First-principles data

When Co<sub>4</sub>PtRh<sub>3</sub> (space group R3m) (at p = 2.5 GPa) is calculated with DFT (r2SCAN), the V/N is 13 Å3/atom.

When Nb5Sb (space group Cmmm) is calculated with PET-MAD-S 1.6 (machine-learned potential), the bulk modulus is 151 GPa.

We ran DFT (LDA) on cubic NbO<sub>6</sub>Pb<sub>2</sub>Sc and found that its V/N is 13 Å3/atom.

We ran r²SCAN+D3(BJ) on BrIOSc<sub>2</sub> (space group C2/m) and found that its V/N is 24 Å3/atom.

When TiFe2Ga (space group Fm-3m) (+1.5% biaxial strain in the (001) plane, other dimensions held) is calculated with PBEsol+DMFT, the largest persistent d-electron local moment in the paramagnet is 0.509 μ_B, the largest instantaneous d-shell magnetic moment is 1.794 μ_B and the quasiparticle mass enhancement factor m*/m<sub>b</sub> is 1.639.

We ran DFT (PBEsol) on La<sub>2</sub>NiO<sub>4</sub> (space group Cmce) and found that its ρ<sub>calc</sub> is 7.338 g/cm3, its average nearest-neighbor distance ⟨d<sub>NN</sub>⟩ is 2.136 Å, its unit-cell parameter a is 5.301 Å, its b lattice parameter is 12.77 Å, its lattice parameter c is 5.356 Å and its average nearest-neighbor distance at the 4-coordinate Ni site is 1.885 Å. In the lab, it shows a = 5.442, b = 12.49, c = 5.536 Å (diffraction, on the paper's own axes). In the lab, La2NiO4 (Fmmm) shows a density of 7.02 g/cm³ (powder, 298 K, from literature cell parameters, X-ray density).

When AuKPSe<sub>3</sub> (space group C2/m) is calculated with MACE-MPA-0 (machine-learned potential), the V/N is 28 Å3/atom.

We ran DFT (r2SCAN) on Co<sub>5</sub>FeGa<sub>6</sub> (space group Immm) and found that its V/N is 12 Å3/atom.